First-principles data

Calculations on TiZrVTe6 [Cm] with rVV10 yield a magnetic moment of 0.2 Bohr magnetons per atom.
With rVV10, we obtain for W₅Se₂ (tungsten selenide) [I4/mmm, no. 139] a frequency of the lowest Γ-point optical mode (negative values denote imaginary frequencies) of 51.16 cm-1.
With GGA-PBEsol, we obtain for Ba₂TlNbO₆ (barium thallium niobium oxide) [R-3, no. 148] an average high-frequency dielectric constant of 5.674, a long-wavelength index of refraction (isotropic average) of 2.382 and an optical birefringence (extraordinary minus ordinary) of -0.026.
With RS-DDH, we obtain for C₆H₇N₃O₃ [P2₁/c, no. 14] (+1.6% biaxial strain in the (001) plane) a computed band gap E_g of 5.9 eV.
Calculations on CMn₂ [C2/m, no. 12] (spins 90° spiral) with GGA-PBEsol yield an average DOS within approximately ±0.4 eV of the Fermi level of 1.060 states/eV per atom, a largest local magnetic moment (spin contribution) of 1.328 μB and a relative total energy (ferromagnetic start = 0) of 41.13 meV per Mn atom.
Calculations on C₂₄H₂₀ClNO₂Se₂ [P-1, no. 2] with r2SCAN+D3(BJ) yield a mean atomic volume of 11 A^3/atom.
With r²SCAN, we obtain for KReBr6 [R-3] an average DOS within approximately ±0.2 eV of the Fermi level of 0.496 states/eV per atom, a spin polarisation near the Fermi level of 99.96 % and a largest local magnetic moment (spin contribution) of 1.793 μB.
Calculations on Ga5C3N [P63mc] with GGA-PBEsol yield an elastic stiffness coefficient c13 of 58.53 GPa, an elastic stiffness coefficient c33 of 282.3 GPa, an elastic stiffness coefficient c44 of 86.52 GPa, a polycrystalline Poisson's ratio ν (Hill average) of 0.228, a polycrystalline longitudinal elastic wave velocity v_l of 6.871 km s⁻¹ and a transverse wave speed c_T in a polycrystalline solid of 4.077 km s⁻¹.
With GGA-PBEsol, we obtain for intermetallic Rh₂NiAl₄ [R-3m, no. 166] a frequency of the lowest Γ-point optical mode (negative values denote imaginary frequencies) of 106.8 cm-1.
With r²SCAN, we obtain for intermetallic Fe₅Al₃ [Cmmm, no. 65] (remark: doubtful: it relaxed to a cell whose proportions differ from the given one's by over 8%) a mean atomic volume of 13 A^3/atom.
With PET-MAD-S 1.6 (machine-learned potential), we obtain for BaAg₂Si (barium silver silicide) [P6₃/mmc, no. 194] (remark: without LO-TO splitting) a highest phonon wavenumber at q = 0 (without LO–TO splitting) of 208 cm-1.
With MACE-MPA-0 (machine-learned potential), we obtain for intermetallic Mg₃Pd₄In₂ [P-3m1, no. 164] an enthalpy of formation of -0.6 eV per atom.
Calculations on Mg₂GeSe₄ [Fd-3m, no. 227] (+0.75% biaxial strain in the (001) plane) with PET-OMat-S (machine-learned potential) yield an E_strain of 0.678 meV per atom and an average in-plane stress (tensile positive) of 0.579 GPa.
Calculations on intermetallic W₃Pt₂ [P6₃/mmc, no. 194] with WC yield an average DOS within approximately ±0.2 eV of the Fermi level of 1.183 states/eV per atom.
Calculations on C₁₄H₁₂Cl₆Si₂ [P-1, no. 2] (at 1 GPa) with HSE06+D3 yield a computed band gap E_g of 5.1 eV.
With GGA-PBEsol, we obtain for intermetallic TiNiAgAl [F-43m, no. 216] an average DOS within approximately ±0.2 eV of the Fermi level of 0.543 states/eV per atom and a mean Fermi velocity ⟨v_F⟩ of 2.196 10⁵ m/s.
Calculations on LiTiPO [Pmma, no. 51] with PBEsol+DMFT yield a maximum long-time d-shell magnetic moment in the paramagnetic phase of 0.000 μB and a maximum instantaneous local moment of a d shell of 1.368 μB.
Calculations on KReF6 [Fm-3m] (+1% uniaxial strain along [110]) with WC (remark: doubtful: the average over energy may be far from the value at the Fermi level itself, and can even change the other way) yield an average DOS within approximately ±0.2 eV of the Fermi level of 1.032 states/eV per atom.
With GGA-PBEsol, we obtain for intermetallic Sc₂RuNi [P4/mmm, no. 123] an average DOS within approximately ±0.2 eV of the Fermi level of 0.363 states/eV per atom, a mean Fermi velocity ⟨v_F⟩ of 4.248 10⁵ m/s, a VRH shear modulus G of 64.92 GPa, a Young's modulus (Voigt–Reuss–Hill average) of 168.2 GPa, an elastic stiffness coefficient c11 of 252.4 GPa and an elastic stiffness coefficient c12 of 81.75 GPa.
With Stillinger-Weber (force field), we obtain for ordered Cd₀.₆Zn₀.₄S₀.₄Te₀.₆ [Imm2, no. 44] (remark: without LO-TO splitting) a highest phonon wavenumber at q = 0 (without LO–TO splitting) of 405 cm-1.
With r²SCAN, we obtain for YNi2Ge2 [P4/nmm] a crystallographic density D_x of 7.415 g cm⁻³, an average nearest-neighbour interatomic distance of 2.502 angstrom, a lattice constant a of 4.047 angstrom, a lattice parameter c of 9.616 angstrom and a Ni-site bond distance averaged over the first neighbor shell of 2.366 angstrom.
With rVV10, we obtain for Ta₂SnS₆ (tantalum tin sulfide) [P1, no. 1] (P1 order) an energy relative to the C2/m ordering of 22.61 meV per atom.
With r²SCAN, we obtain for ScAgNiGa [F-43m] a mean atomic volume of 16 A^3/atom.
Calculations on MgSbS₂I [C2/m, no. 12] with PET-OMAD-S (machine-learned potential) yield an enthalpy of formation of -0.8 eV per atom.
In the lab, unstrained In2O3 (Ia-3) shows a band gap of 2.6 eV. Calculations on In₂O₃ (indium oxide) [Cmc2₁, no. 36] (+3% biaxial strain in the (001) plane) with TASK yield a computed smallest direct gap of 2.543 eV.
With HSE, we obtain for intermetallic SrLi₂Pd [Cmcm, no. 63] (remark: without LO-TO splitting) a highest phonon wavenumber at q = 0 (without LO–TO splitting) of 354 cm-1.
With r²SCAN, we obtain for Ca₃WO₆ (calcium tungsten oxide) [Fm-3m, no. 225] (remark: doubtful) a hole effective mass (harmonic mean over directions) of 1.528 m_e.
With vdW-DF3-opt1, we obtain for CsCN [Pmmn] (remark: doubtful) a CBM effective mass of 1.00 m_e.
When unstrained ScVO4 (I41/amd) is measured, the optical gap is 3.49 eV (77 K, lowest band of the luminescence excitation spectrum). Calculations on zircon-type ScVO₄ [I4₁/amd, no. 141] (+1% biaxial strain in the (001) plane) with HSE yield a computed band gap E_g of 4.3 eV.
With GGA-PBEsol, we obtain for Ca₂FeO₃Cl [P4/nmm, no. 129] a magnetic moment of 0.6 Bohr magnetons per atom.
With GGA-PBEsol, we obtain for InGaAlP₃ (indium gallium aluminum phosphide) [P3m1, no. 156] (remark: doubtful) a static ε_r of 13.
Calculations on Li₇TaO₆ (lithium tantalum oxide) [R3, no. 146] with vdW-DF-C09 (remark: doubtful) yield a CBM effective mass of 2.40 m_e.